We ran PBE on Zr2CS MAX phase in P63/mmc (at 7.5 GPa) and found that its theoretical electronic band gap is 0.00 eV. Experimentally, Zr2CS (211 MAX phase, hexagonal, P63/mmc) at ambient pressure has a band gap of 0 eV (metallic, no gap).
We ran PET-MAD-S 1.6 (machine-learned potential) on TiHfN$_2$ in C2/m (remark: without LO-TO splitting) and found that its highest Γ-point phonon frequency is 603 cm-1.
We ran PBEsol on Pd$_4$Se in P$\bar{4}$2$_1$c (+1% biaxial strain in the (001) plane, other dimensions held) and found that its DOS within ~0.2 eV of E$_F$ is 0.477 states/eV per atom, its energy relative to the unstrained structure is 2.888 meV per atom and its average in-plane normal stress (+ tensile, − compressive) is 3.386 GPa.
We ran SevenNet-0 (machine-learned potential) on zinc-blende GaN in F-43m and found that its volume per atom is 11.7 Å³/atom. In experiments on GaN (P63mc), the volume is 11.52 Å³/atom (diffraction).
We ran PBE on Li8VO6 in R-3 (+2% biaxial strain in the (0001) plane, other dimensions held) and found that its net spin moment is 0.07 μ_B/atom.
We ran r2SCAN on hexagonal GaMn$_3$ (on the lattice of Mn3Sn) and found that its net spin moment is 2.58 μ_B/atom. Experiment gives unstrained GaMn3 (Ni3Sn type (D0_19), P63/mmc) a saturation moment per atom of 0.015 μB (0 K, from saturation magnetization).
When AlHfN in P31m is calculated with MACE-MPA-0 (machine-learned potential), the elastic modulus C$_{44}$ is 49.17 GPa.
We ran LDA on SnMn$_2$Cr in Fm$\bar{3}$m (on the lattice of WMn2Sn) (remark: doubtful) and found that its DOS within ~0.2 eV of E$_F$ is 1.295 states/eV per atom, its average Fermi velocity is 1.554 10⁵ m/s and its largest local magnetic moment (spin contribution) is 1.957 μB.
We ran r2SCAN+D3(BJ) on CuSe2 in Pnnm and found that its DOS within ~0.2 eV of E$_F$ is 0.470 states/eV per atom.
When Zr$_2$MgO$_5$ in Cmcm is calculated with SevenNet-l3i5 (machine-learned potential), the volume per atom is 14.0 Å³/atom.
We ran PW91 on CaMnO3 in Pnma (remark: not the ground state) and found that its net spin moment is 0.60 μ_B/atom.
We ran PBE on CdMgSe$_2$ in R3m and found that its crystallographic density D$_x$ is 4.315 g/cm³, its mean distance to the closest neighbouring atom is 2.625 Å, its unit-cell parameter a is 4.315 Å, its c-axis lattice parameter is 42.20 Å and its average Se-site bond length (4 nearest neighbors) is 2.641 Å.
We ran PBEsol on MoNbTi$_2$S$_8$ in C2/m (+0.5% biaxial strain in the (100) plane) and found that its volume per atom is 18.2 Å³/atom.
When Cu$_7$TlO$_4$ in C2/m is calculated with PBEsol, the S-wave velocity of the polycrystalline material is 0.971 km s⁻¹ and the Debye temperature derived from elastic moduli is 136.5 K.
We ran PET-OMat-S (machine-learned potential) on Au4InSn in R3 and found that its ΔH$_f$ is -0.12 eV per atom.
When GdPt4P6 in C2/c is calculated with PBE+U, the largest local magnetic moment (spin contribution) is 6.930 μB.